Calculated properties

When the (11-20) facet of rhombohedral CdPbSTe (R3m, No. 160) (4.2 Å thick film) is calculated with HSE06@PBE, the calculated smallest direct gap is 2.846 eV.
When a Ge atom occupying an As lattice site (Ge_{As}) in trigonal In3NPAs (P3m1, No. 156) (site fraction 1/9) is calculated with LDA, the density of states within about 0.4 eV of the Fermi level is 0.127 states/eV per atom.
We ran PBE+U on a neutral vacancy on the Nb sublattice (v_{Nb}) in monoclinic NbVO5 (Cc, No. 9) (28-atom simulation cell) (remark: doubtful) and found that its net spin moment of the cell is 5 μB and its largest spin moment on one atom is 1.435 μB.
We ran PBEsol on Mo substituting for W in K2WO4 (P-1) (1 in 4) and found that its lattice constant a is 6.096 Å, its lattice constant b is 6.877 Å, its lattice constant c is 7.524 Å, its mean distance from the doped site to its 4 nearest neighbours is 1.774 Å and its change in volume per atom is -0.338 %.
When the (111) surface of L12 PdAu3 (Pm-3m) (9.5 Å film) is calculated with PBE (remark: doubtful: the reference from which the result counts may be unsound), the surface energy is 0.87 J/m2.
We ran PBE on the (100) facet of tetragonal Ag2NiSn (P4/nmm, No. 129) (8.3 Å thick film) (remark: doubtful: it includes the strain energy of another functional's geometry) and found that its surface energy is 0.77 J/m2.
When rhombohedral CdSnTe3 (R3m, No. 160) is calculated with LDA (remark: doubtful: it includes the strain energy of another functional's geometry), the formation energy is -0.15 eV/atom.
We ran HSE06 on orthorhombic CsSrCl3 (Cmcm, No. 63) and found that its calculated band gap is 6.57 eV.
When the (11-20) facet of rhombohedral Pb4SnTe5 (R-3m, No. 166) (4.5 Å thick film) is calculated with r²SCAN, the ionization potential is 4.85 eV.
We ran r²SCAN on the (100) facet of monoclinic RuCoSi2 (P2_1, No. 4) (4.6 Å thick film) and found that its magnetic moment is 0.27 μB/atom.
When hexagonal ZnTe (P6_3mc, No. 186) is calculated with PET-OMAD-S (machine-learned potential), the volume is 28.0 Å³/atom. As measured, it has a volume of 27.59 Å³/atom (diffraction).
When a sheet of BiSbTe3 (C2/m) (2 layers) is calculated with PBE+D3(BJ), the electron effective mass is 0.09 m_e.
When the (001) surface of CaAg (Cmcm) (4.6 Å film) is calculated with LDA, the work function is 3.35 eV.
When the (100) facet of tetragonal BaCoNiAs2 (I-4m2, No. 119) (6.1 Å thick film) is calculated with PBEsol, the work function is 3.17 eV.
When a neutral vacancy on the Cr sublattice (V_{Cr}) in trigonal MoCrC2 (P-3m1, No. 164) (36 atoms per supercell, pure elements as reference) is calculated with PET-OMat-S (machine-learned potential), the formation energy is 4.32 eV.
When Au substituting for Ni in NiZnSb (F-43m) (1 in 8) is calculated with PBEsol, the substitution energy is 0.54 eV.
We ran LDA on the (001) facet of orthorhombic CoFe (Imma, No. 74) (7.9 Å thick film) and found that its work function is 4.88 eV.
When the (100) facet of tetragonal GaBP2 (P-4m2, No. 115) (5.3 Å thick film) is calculated with PBE, the mean distance to the nearest neighbour is 2.126 Å, the distance between the film's outermost nuclei is 4.348 Å and the shortest distance between two atoms is 1.925 Å.
When a neutral P antisite on the As site (P_{As}) in monoclinic In3AlP3As (Pm, No. 6) (32-atom simulation cell) is calculated with PBE+D3(BJ), the calculated widest gap near the Fermi level is 0.825 eV and the calculated gap between filled and empty levels is 0.825 eV.
We ran SevenNet-0 (machine-learned potential) on trigonal K2O (P-3, No. 147) and found that its elastic constant C44 is 5.82 GPa.
When a neutral vacancy on the Co sublattice (V_{Co}) in layered LiCoO2 (R-3m, No. 166) (28 atoms per supercell, pure elements as reference) is calculated with WC (remark: doubtful: it includes the strain energy of another functional's geometry), the formation energy is 2.47 eV.
When orthorhombic HfZrO4 (P2_12_12_1, No. 19) is calculated with LAK (remark: doubtful: it includes the strain energy of another functional's geometry), the energy of mixing from HfO2 and ZrO2 in the Pbca structure is 1.297 meV/atom.
When zinc-blende InSb (F-43m) is calculated with PBE+D2, the calculated band gap is 0.00 eV. When InSb (F-43m) is measured, the band gap is 0.18 eV (zincblende, 298 K).
We ran r²SCAN on the (11-20) facet of rhombohedral In3Ga2As3Sb2 (R3m, No. 160) (8.6 Å thick film) and found that its electron affinity is 3.88 eV.
We ran WC on the (010) surface of NiP (Pbca) (3.4 Å film) and found that its density of states within about 0.4 eV of the Fermi level is 0.503 states/eV per atom.
We ran PBE on the (10-10) facet of rhombohedral LaY (R-3m, No. 166) (7.4 Å thick film) and found that its density of states within about 0.2 eV of the Fermi level is 1.978 states/eV per atom.
When the (100) facet of monoclinic WMoSi4 (C2/m, No. 12) (7.8 Å thick film) is calculated with PBEsol, the work function is 4.51 eV.
We ran PBEsol+D3 on ZnAl2Se4 (C2) and found that its volume is 22.9 Å³/atom. When ZnAl2Se4 (I-4) is measured, the volume is 23.58 Å³/atom (diffraction).
When the (010) surface of ZnSnPAs (Cc) (12.3 Å film) is calculated with PBE, the calculated band gap is 0.56 eV.
We ran PBE+D3(BJ) on Bi substituting for Te in MoSeTe (P-6m2) (1 in 8) and found that its lattice constant a is 3.361 Å, its lattice constant c is 13.36 Å, its mean distance from the doped site to its 3 nearest neighbours is 2.873 Å and its change in volume per atom is -0.176 %.
We ran PBE on trigonal TaSi3C4 (P3m1, No. 156) and found that its volume is 11.5 Å³/atom.
We ran PBE on MgCdZn6O8 (Cm) and found that its volume is 12.8 Å³/atom.